DFT results

| compound | space group | case | functional | remark | result | lab value |
|---|---|---|---|---|---|---|
| Ga$_{2}$LiRu(110) surface | Fm$\bar{3}$m | 4.3 Å film | DFT (PBE) | - | work function 3.80 eV | - |
| In$_{2}$S$_{3}$ | R$\bar{3}$c | - | PET-OMAD-S+D3(BJ) (machine-learned potential) | - | volume 21.4 Å³/atom | volume 21.83 Å³/atom (diffraction) |
| TiAl2 | Cmmm | (010) surface, 6.0 Å film | PET-MAD-S 1.6 (machine-learned potential) | - | surface energy 1.73 J/m2 | - |
| Janus SnSSe | P3m1 | sheet, 1 layer | PBE+D3(BJ) | doubtful | ionization potential 6.30 eV | - |
| GePt$_{2}$Si(010) surface | Pmc2$_{1}$ | 12.2 Å film | DFT (PBE) | - | surface energy 1.60 J/m2 | - |
| rhombohedral Bi | R-3m | (11-20) surface, 6.9 Å film | DFT (PBEsol) | - | ionization potential 4.37 eV | - |
| CuAlSe2 | Amm2 | sheet, 1 layer | rev-vdW-DF2 | - | density of states within about 0.2 eV of the Fermi level 0.199 states/eV per atom | - |
| C | - | point defect N$_{\mathrm{C}}$ in a sheet, 1 in 32 | PBE+D3(BJ) | doubtful | work function 3.64 eV | - |